Computed values

rhombohedral Sn$_2$PbI$_6$ (space group R$\bar{3}$m) by r²SCAN + SOC => r2SCAN band gap with spin-orbit coupling 1.56 eV
monoclinic NbOI$_2$ (space group C2) by r²SCAN + SOC => r2SCAN band gap with spin-orbit coupling 1.01 eV [lab value: NbOI2 (C2): optical gap = 1.74 eV (nanostructure, 100 nm, optical absorption)]